At the DFT-r2SCAN level, a Lu2ZrO5(010) slab [Cmcm, no. 63] (film thickness 10.9 Å) shows an ionization potential of 6.55 eV.
According to DFT-PBEsol, HfZr2TiC2N2 [C2/m] has a volume of 11.5 Å³/atom.
According to DFT-r2SCAN, a neutral Pd vacancy defect (Vac_Pd) in ScPdCu [Cmcm, no. 63] (cell size N_atoms = 36) has a density of states within about 0.4 eV of the Fermi level of 0.642 states/eV per atom.
According to DFT-PBEsol, a TaPd(110) slab [P4/nmm, no. 129] (film thickness 4.6 Å) has a work function of 4.43 eV.
Experiment gives MgMoO4 (C2/m) a formation enthalpy of -1401.2 kJ/mol (298 K). According to r2SCAN+rVV10, wolframite-type MgMoO4 [P2/c] has a formation energy of -2.53 eV/atom.
At the DFT-PBEsol level, Nb7WCo16 [P-43m, no. 215] shows a formation energy of -0.18 eV/atom.
According to DFT-HSE06, Ga3P2As [Cc] has a computed band gap of 2.15 eV.
According to N12-SX, a Cd2OTe(110) slab [I-42d, no. 122] (film thickness 4.1 Å) (remark: doubtful: this k-mesh is coarse for a metal) has an electron affinity of 3.21 eV.
According to DFT-HSE06, TaPd5Ag2 [Fmmm, no. 69] has a volume of 15.7 Å³/atom.
According to DFT-PBEsol, a LiZrRhPb(110) slab [F-43m, no. 216] (film thickness 13.7 Å) has a surface energy of 1.60 J/m2.
At the DFT-r2SCAN level, Pt2In3 [P-3m1] shows a density of states within about 0.4 eV of the Fermi level of 0.223 states/eV per atom.
At the DFT-PBEsol level, a neutral Sr vacancy defect (Vac_Sr) in Sr2AlBiO6 [I4/m, no. 87] (cell size N_atoms = 30) (remark: doubtful: the moment doesn't fit the electron count, so bands are partly filled on this k-mesh) shows a net spin moment of the cell of 1.658 μB and a largest spin moment on one atom of 0.135 μB.
At the DFT-HSE06 level, Ba4V2Se5S3 [P1, no. 1] shows a largest spin moment on one atom of 1.068 μB.
At the DFT-HSE06 level, CsLi3TaNb3S12 [R-3, no. 148] shows a formation energy of -0.99 eV/atom.
At the DFT-HSE06 level, a Te atom occupying a S lattice site (Te_S) (next to 3 Nb) in a sheet of NiNb2S4Se2 (1 of 12 replaced) shows a density of states within about 0.4 eV of the Fermi level of 0.130 states/eV per atom.
At the SevenNet-0 (machine-learned potential) level, Sc2MoSi2 [P4/mbm, no. 127] (remark: without LO-TO splitting) shows a highest zone-center phonon of 384 cm-1.
According to r2SCAN+SOC, a Sc3Ru2Ir(10-10) slab [P-3m1, no. 164] (film thickness 7.8 Å) has a work function of 3.71 eV.
According to r2SCAN+SOC, HfPt2NiSi4 [Pm, no. 6] has a density of states within about 0.4 eV of the Fermi level of 0.338 states/eV per atom.
Measurements on undoped GaSe (epsilon (2H) layered polytype, P-6m2) find a band gap of 1.95 eV (optical absorption). According to HSE06+D3(BJ), a Mg atom occupying a Ga lattice site (Mg_Ga) (site 1 of 2) in ε-GaSe (1 of 16 replaced) has a computed widest gap near the Fermi level of 1.248 eV and a computed gap between filled and empty levels of 0.000 eV.
At the MACE-MPA-0 (machine-learned potential) level, a Ni atom occupying an Ir lattice site (Ni_Ir) in Ir2Co3 [I4/mmm, no. 139] (1 of 10 replaced) shows a substitution energy of -0.06 eV.
According to DFT-HSE06, YSc6GaN8 [Pmm2, no. 25] has a computed widest gap near the Fermi level of 1.199 eV and a computed gap between filled and empty levels of 1.199 eV.
At the DFT-PBEsol level, Hf5Zr2N2 [C2/m, no. 12] shows an elastic Debye temperature of 296.9 K.
According to DFT-HSE06, a La3Al3Si(010) slab [Imm2, no. 44] (film thickness 4.4 Å) has a density of states within about 0.2 eV of the Fermi level of 0.575 states/eV per atom.
At the DFT-HSE06 level, a Sc atom occupying a Ni lattice site (Sc_Ni) in fluorite-type NiSi2 (1 of 8 replaced) shows a density of states within about 0.4 eV of the Fermi level of 0.241 states/eV per atom.
According to DFT-r2SCAN, SrBa2NSb [P4/mmm, no. 123] has a lattice constant a of 5.499 Å, a lattice constant c of 5.245 Å, a density of 5.214 g/cm³, a mean distance to the nearest neighbour of 2.909 Å and a mean distance from Ba to its 2 nearest neighbours of 2.749 Å.
According to MACE-MPA-0 (machine-learned potential), Hf2Zr2V3Fe3W2 [R3m, no. 160] has a formation energy of -0.12 eV/atom.
According to HSE12, BaSnF6 [Fm-3m] has a computed widest gap near the Fermi level of 8.783 eV and a computed gap between filled and empty levels of 8.783 eV.
According to SevenNet-0 (machine-learned potential), a Ba2NiZn(11-20) slab [R3m, no. 160] (film thickness 8.7 Å) has a surface energy of 0.35 J/m2.
At the DFT-r2SCAN level, Ca4CuAg3Te4F4 [I-42m, no. 121] shows an electron effective mass of 0.26 m_e.
At the DFT-PBEsol level, a neutral Na vacancy defect (Vac_Na) in a sheet of NaTaOCl4 (cell size N_atoms = 28) shows a work function of 7.83 eV.
According to DFT-PBEsol, a neutral Ni vacancy defect (Vac_Ni) (next to 4 Co, 4 Mn and 4 Ni) in Mn2Co3Ni3 [P4mm, no. 99] (cell size N_atoms = 32) (remark: doubtful) has a density of states within about 0.4 eV of the Fermi level of 1.244 states/eV per atom, a spin polarisation near the Fermi level of 49.81 %, a net spin moment of the cell of 13.82 μB and a largest spin moment on one atom of 2.960 μB.
At the DFT-PBEsol level, a ZrRuAl(100) slab [Cmcm, no. 63] (film thickness 4.1 Å) shows a density of states within about 0.2 eV of the Fermi level of 0.937 states/eV per atom.